MgGa2O3Se (P1)
functional: r2SCAN
density: 4.473 g/cm³
mean distance to the nearest neighbour: 1.947 Å
lattice constant a: 4.683 Å
lattice constant b: 5.145 Å
lattice constant c: 5.321 Å
mean distance from the O site to its 3 nearest neighbours: 1.905 Å

Al4N3P (P-43m)
functional: HSE06
computed band gap: 0.61 eV

sodium chloride
functional: HSEsol
computed band gap: 6.41 eV
experiment: band gap 8.5 eV

Co5Al (Cmmm)
functional: LDA
density of states within about 0.2 eV of the Fermi level: 1.457 states/eV per atom
spin polarisation near the Fermi level: -61.04 %
largest spin moment on one atom: 1.326 μB

ordered ZnS0.5Se0.5 (Pmc21)
functional: Stillinger-Weber (force field)
volume: 21.5 Å³/atom

TiNbMoZn (P4mm), -1% uniaxial strain along [001]
functional: r²SCAN+rVV10
density of states within about 0.2 eV of the Fermi level: 0.796 states/eV per atom
mean Fermi velocity: 2.978 10⁵ m/s
energy relative to the unstrained cell: 0.779 meV/atom
uniaxial stress, positive in tension: -1.762 GPa

NbTiGe (I4/mmm), on the lattice of HfTiGe
functional: HSE06
remark: without LO-TO splitting
highest zone-center phonon: 351 cm-1

TaMo3CN (Imm2)
functional: PET-OMAD-S (machine-learned potential)
volume: 12.3 Å³/atom